Compound, Space group, Case, Method, Remark, Result, measured
L12 Pd3Au, Pm-3m, -, hybrid DFT (HSE06), -, calculated band-gap energy 0.00 eV, -
SrMg4, No. 87, -, r2SCAN+rVV10, -, N(E) within ~0.2 eV of E_F 0.437 states/eV per atom, -
YW5, P2/m, -, PET-MAD-S 1.6 (machine-learned potential), -, maximum phonon frequency at Γ (simulation cell) 259.9 cm-1, -
Mg2Cd2STe3, Cm, at 1 GPa, DFT (r2SCAN), -, volume per atom 30.9 Å³/atom, -
HgMg3Se3Te, No. 156, biaxially strained by +1.2% in the (11-20) plane, hybrid DFT (HSE06), -, calculated band-gap energy 1.17 eV, -
MgCdHg3S5, No. 160, biaxially strained by -3% in the (10-10) plane, PBEsol+D3(BJ), -, E_strain 9.206 meV/atom; average in-plane stress (tensile positive) -2.006 GPa, -
Ni3AgN, No. 221, -, r2SCAN+SOC, -, N(E) within ~0.2 eV of E_F 0.728 states/eV per atom; maximum local spin moment 0.357 μ_B; largest single-atom μ_orb (magnitude) 0.040 μ_B, -
Ruddlesden–Popper Cs3Cd2Cl7, -, -, r2SCAN+D3(BJ), -, lowest zone-center optical phonon frequency (negative if imaginary) 28.36 cm-1; one-third of the trace of the high-frequency dielectric tensor 2.931; orientationally averaged refractive index in the long-wavelength limit 1.712; signed birefringence (n_ε − n_ω) -0.018, -
ordered AlP0.6Sb0.4, No. 160, -, DFT (PBEsol), doubtful: the gap is so narrow that the bands may be crossed or inverted, calculated minimum vertical band gap 0.445 eV, -
Hf2GeN4, No. 164, -, HISS, -, calculated band-gap energy 1.60 eV, -
CsY2TlS4, P-6m2, -, B3PW91, -, calculated minimum vertical band gap 3.971 eV, -
strontium yttrate, No. 227, -, DFT (r2SCAN), -, volume per atom 16.7 Å³/atom, SrY2O4 (Pnma): volume = 14.58 Å³/atom (diffraction)
VNi2Si2, P4/mbm, -, DFT (PBEsol), -, electron-phonon resistivity at 300 K 41.5 micro-ohm cm, -
TiTaW6, No. 38, -, DFT (r2SCAN), -, a-axis lattice constant 4.486 angstrom; b 6.373 angstrom; lattice parameter c 8.983 angstrom; ρ_calc 17.22 g/cc; ⟨d_NN⟩ 2.743 angstrom, -
CsVTe3, No. 20, -, DFT (r2SCAN), -, lowest zone-center optical phonon frequency (negative if imaginary) 31.92 cm-1, -
half-Heusler ZrCoAs, -, biaxially strained by +1.2% in the (001) plane, DFT (LDA), -, volume per atom 15.8 Å³/atom, -